DFT results

Mg6CdZnO8 [P4/mmm] was studied in MACE-MPA-0 (machine-learned potential), where its formation energy per atom equals -2.39 eV atom⁻¹.
Within r2SCAN, MgLi2SiSe4 [I-42m] is found to have a formation energy per atom of -1.13 eV atom⁻¹.
Experiment gives AuSn (P63/mmc) a formation enthalpy of -30.51 kJ/mol (273 K, liquid-metal solution calorimetry). AuSn [Pm-3m] was studied in r2SCAN-L (remark: doubtful: it includes the strain energy of another functional's geometry), where its formation energy per atom equals 0.06 eV atom⁻¹.
RuNO2F6 [Cmmm] was studied in SevenNet-0+D3(BJ) (machine-learned potential) (remark: doubtful: it relaxed to a cell whose proportions differ from the given one's by over 8%), where its formation energy per atom equals -1.26 eV atom⁻¹.
ZrVAl2 [P4/mmm] was studied in r2SCAN, where its formation energy per atom equals -0.30 eV atom⁻¹.
Ta2Hf3VC3 [P3m1] was studied in r2SCAN+D3(BJ), where its formation energy per atom equals -0.64 eV atom⁻¹.
Tl2ZrCl4Br2 [C2/m] was studied in r2SCAN, where its formation energy per atom equals -1.69 eV atom⁻¹.
Within LDA, HfZrRh2Sb2 [R3m] is found to have a formation energy per atom of -1.01 eV atom⁻¹.
Within MACE-MPA-0 (machine-learned potential), TaTiRh4Al6 [I4/mmm] is found to have a formation energy per atom of -0.83 eV atom⁻¹.
Within r2SCAN+rVV10, PtSnS2Se [C2/m] is found to have a formation energy per atom of -0.45 eV atom⁻¹.
Within HSE06, Zr3CuPd2Al3 [P-62m] (remark: doubtful: it includes the strain energy of another functional's geometry) is found to have a formation energy per atom of -0.73 eV atom⁻¹.
Within RPA@r2SCAN, AuCN [P6mm] is found to have a formation energy per atom of 0.45 eV atom⁻¹.
Within PBEsol, KScSSe [P3m1] is found to have a formation energy per atom of -1.61 eV atom⁻¹.
Within mBEEF, LiHfIrSn [F-43m] is found to have a formation energy per atom of -0.87 eV atom⁻¹.
LiH4WNS4 [I-4] was studied in r2SCAN+rVV10, where its formation energy per atom equals -0.66 eV atom⁻¹.
Within SevenNet-0 (machine-learned potential), TaMo2S5Se [P3m1] (remark: doubtful: it includes the strain energy of another functional's geometry) is found to have a formation energy per atom of -0.91 eV atom⁻¹.
TaWMo2N4 [Amm2] was studied in r2SCAN, where its formation energy per atom equals -0.60 eV atom⁻¹.
Within r2SCAN, TaRh2Al3 [P4mm] is found to have a formation energy per atom of -0.73 eV atom⁻¹.
Al2GaSb3 [R3] was studied in TPSS, where its formation energy per atom equals -0.12 eV atom⁻¹.
Sr2AuP [R3m] was studied in optB88-vdW, where its formation energy per atom equals -0.98 eV atom⁻¹.
ordered Sn0.25Si0.25Ge0.5 [C2/m] was studied in PET-OMAD-S (machine-learned potential), where its formation energy per atom equals 0.06 eV atom⁻¹.
Y2AuCu [P4/mmm] was studied in LDA, where its formation energy per atom equals -0.55 eV atom⁻¹.
BaCaAg2P2 [P-3m1] was studied in PET-OMAD-S (machine-learned potential), where its formation energy per atom equals -0.77 eV atom⁻¹.
In4GaBSb6 [C222] was studied in PET-OMat-S (machine-learned potential), where its formation energy per atom equals 0.05 eV atom⁻¹.
Within r2SCAN, ZrW2C [P63/mmc] is found to have a formation energy per atom of 0.04 eV atom⁻¹.
Within PBEsol, Ba2Sr4ZrO8 [I4/mmm] is found to have a formation energy per atom of -2.90 eV atom⁻¹.
Within PBEsol, Sr2YAgS4 [P2/m] is found to have a formation energy per atom of -1.72 eV atom⁻¹.
Within PET-MAD-S 1.6 (machine-learned potential), Ta5NbAs2P4 [P1] is found to have a formation energy per atom of -0.90 eV atom⁻¹.
Within MS1, InSn3 [I4/mmm] is found to have a formation energy per atom of 0.03 eV atom⁻¹.
Within optB88-vdW, BaRh2Sb [R-3m] is found to have a formation energy per atom of -0.54 eV atom⁻¹.
CsAu2RhCl6 [R-3] was studied in PBEsol, where its formation energy per atom equals -0.68 eV atom⁻¹.
Ag2MgGeS2Te2 [Fmm2] was studied in PBEsol+D3(BJ) (remark: doubtful: it includes the strain energy of another functional's geometry), where its formation energy per atom equals -0.30 eV atom⁻¹.